Compound	Symmetry	experimental value	Theory	Remark	Result
brannerite-type MgO₆V₂	No. 12	highest zone-centre phonon = 922 cm⁻¹ (monoclinic brannerite-type, powder, 300 K, Raman)	r2SCAN	without LO-TO splitting	highest Γ-point phonon frequency 962 cm-1
Li₄Pb₇	No. 71	-	r2SCAN+rVV10	-	volume 25 Å³ per atom
F₄GeSn	No. 4	-	HSE06	-	computed Eg^dir 5.29 eV
BeHSbSr	No. 156	-	r2SCAN+rVV10	-	computed band gap Eg 1.7 eV
AuKTe	No. 51	-	DD-r2SCANH with spin-orbit coupling	-	computed band gap Eg 1.4 eV
IrO₃Tl	No. 148	-	r2SCAN, for the best-conducting or the mean polarisation	-	energy of the lowest-lying plasmon mode for the most conducting or the mean polarization 9.50 eV
O₃PbTi	No. 38	-	HSE06	-	computed band gap Eg 3.1 eV
LiSSe₆SiY₃	No. 173	-	r2SCAN, for one domain at 0 K	-	magnitude of the longitudinal piezoelectric coefficient d33 along c 117.4 pC/N
HgP₂Pb₂	No. 164	-	r2SCAN+rVV10	-	magnetization M 0.0 μB/atom
Bi₅Hg₂Li₅	No. 99	-	r2SCAN+rVV10	-	volume 24 Å³ per atom
ScTe₂Tl	No. 140	-	r2SCAN, of the electrons alone, at long wavelengths	-	birefringence 0.059; real part of the refractive index 3.120
InSe₃Si	No. 148	-	r2SCAN+rVV10	-	volume 25 Å³ per atom
BiLiO₂	No. 72	-	r2SCAN	-	ΔHf -1.6 eV atom⁻¹
ILuO	No. 63	-	derived from perturbation theory for the dielectric response (r2SCAN)	-	largest minus intermediate principal index of refraction 0.193
LaO₄RbTi	No. 129	-	r2SCAN	with a line 86% as strong at 234 cm⁻¹	dominant Raman peak position (120–400 cm⁻¹ window) 307 cm-1
AgAsMoO₆	No. 19	-	r2SCAN	-	magnetization M 0.0 μB/atom
CoF₄Li	No. 65	-	r2SCAN	-	magnetization M 0.0 μB/atom
IOSm	No. 166	-	HSE06	4f levels left out	computed Eg^dir 3.50 eV
CaScReH6	F-43m	-	PBEsol	-	PBEsol (∂P/∂T)_V at 300 K 5.30 MPa/K
Hg₂Pd₃S₂	No. 166	-	PBEsol	-	phonon-limited electrical resistivity at 300 K in the lowest-resistivity direction 20.07 μΩ cm; ratio of the resistivity along the least conductive direction to that along the most conductive 1.94
BaLiO₄P	No. 159	-	r2SCAN	-	computed band gap Eg 5.2 eV
Br₃ClGe	No. 186	-	rev-vdW-DF2	-	ΔHf -0.7 eV atom⁻¹
BNi₃	No. 62	-	r2SCAN	-	K0 251 GPa
O₅PTa	No. 40	-	G0W0 with spin-orbit coupling	-	computed band gap Eg 5.9 eV